DFT-PBEsol predicts that KBaSb (space group P6$_3$/mmc) (remark: without LO-TO splitting) has a top optical phonon of 134 cm-1.
MACE-MPA-0 (machine-learned potential) predicts that Zr3CoPtNiAl3 (space group P-6) has a volume of 16.6 Å³/atom.
GW (G0W0@r2SCAN) gives Hf$_3$GeO$_8$ (space group Pmmm) a calculated band gap of 3.55 eV.
r2SCAN+D3(BJ) gives NiSe$_2$ (space group P$\bar{3}$m1) ((0001) biaxial strain, ε = +1.2%) a volume of 18.1 Å³/atom. Experiment gives unstrained NiSe2 (Pa-3) a volume of 17.65 Å³/atom (diffraction).
DFT-PBEsol predicts that IrRh (space group Pmmn) has an electron-phonon coupling constant λ of 0.381 and an electrons' mean free path at 300 K of 7.754 nm.
DFT-HSE06 predicts that Sr5SSe4 (space group I4/mmm) (at 2 GPa) has a calculated band gap of 3.03 eV.
DFT-r2SCAN gives ordered Ba$_2$As$_{0.5}$P$_{0.5}$ (space group P4/mmm) a phonon-limited resistivity at 300 K of 61.4 μΩ cm.
AM05 predicts that SrIrO3 (space group Imma) has a calculated band gap of 0.00 eV. Measurements on SrIrO3 (Pnma) find a band gap of 0 eV (a metal, no gap).
HSE06+D3(BJ) gives BaGa2H6 (space group R3m) (remark: without LO-TO splitting) a top optical phonon of 1845 cm-1.
MS-B86bl gives TaTi$_2$Mo$_3$ (space group P4/mmm) a volume of 16.0 Å³/atom.
DFT-PBEsol gives RbTaF$_3$ (space group Pm$\bar{3}$m) (remark: without LO-TO splitting) a top optical phonon of 427 cm-1.
r2SCAN+SOC predicts that Ta2TiVSi4 (space group Pmm2) has an energy of formation of -0.32 eV/atom.
DFT-r2SCAN gives MgSnTe2 (space group R-3m) (at 1 GPa) a volume of 28.9 Å³/atom.
DFT-PBEsol predicts that Rh$_2$CoAl$_3$ (space group P4/mmm) has a lowest optical phonon at the zone centre (negative if imaginary) of 125.4 cm⁻¹.
DFT-HSE06 predicts that TiMo$_6$ (space group R$\bar{3}$m) has a volume of 15.4 Å³/atom.
DFT-HSE06 predicts that ordered Sn$_{0.25}$Si$_{0.25}$Ge$_{0.5}$ (space group Pmm2) (3 GPa) has a calculated smallest direct gap of 0.679 eV.